First-principles data

EAM (force field) run on L10 PdPt finished: V/N = 14.7 Å³/atom
PBEsol run on GeSi (Imm2, No. 44) finished: V/N = 21.3 Å³/atom
PET-OMat-S (machine-learned potential) run on wurtzite gallium antimonide (P63mc, No. 186) finished: V/N = 30.0 Å³/atom
SevenNet-0 (machine-learned potential) run on α-quartz silica (P3121, No. 152) finished: V/N = 13.4 Å³/atom; vs measured: volume 12.55 Å³/atom (diffraction)
MACE-MPA-0 (machine-learned potential) run on InSn (I-4m2, No. 119) finished: V/N = 28.0 Å³/atom
MEAM (force field) run on platinum dialuminide (PtAl2) (I4/mcm, No. 140) (remark: doubtful: it relaxed to a cell whose proportions differ from the given one's by over 8%) finished: V/N = 16.3 Å³/atom; vs measured: PtAl2 (Fm-3m): volume 17.20 Å³/atom (diffraction)
rigid-ion Morse (force field) run on alumina (Al2O3) (R3m, No. 160) finished: V/N = 8.8 Å³/atom; vs measured: Al2O3 (R-3c): volume 8.53 Å³/atom (diffraction)
MACE-MPA-0+D3(BJ) (machine-learned potential) run on Ge2O8SiSn (Pmmm, No. 47) finished: V/N = 9.9 Å³/atom
PBE+D3(BJ) run on Sb4S3Te3 (Cm) finished: V/N = 27.7 Å³/atom
PBE run on Re3Ni (P63/mmc) finished: V/N = 13.8 Å³/atom
r2SCAN run on O5TiW (Pmn21, No. 31) finished: V/N = 13.2 Å³/atom
PET-OMAD-S (machine-learned potential) run on AlGa3N4 (Pm, No. 6) finished: V/N = 11.2 Å³/atom
PBE run on Ba2O6SnTi (P4/mmm, No. 123) finished: V/N = 13.8 Å³/atom
PET-MAD-S 1.6 (machine-learned potential) run on Au2Ge3K6Si5 (Pm, No. 6) finished: V/N = 29.5 Å³/atom
PBE run on CHfN2Zr2 (Cmcm, No. 63) finished: V/N = 12.3 Å³/atom
PBEsol run on CuPtZr2 (P4/mmm, No. 123) finished: V/N = 17.5 Å³/atom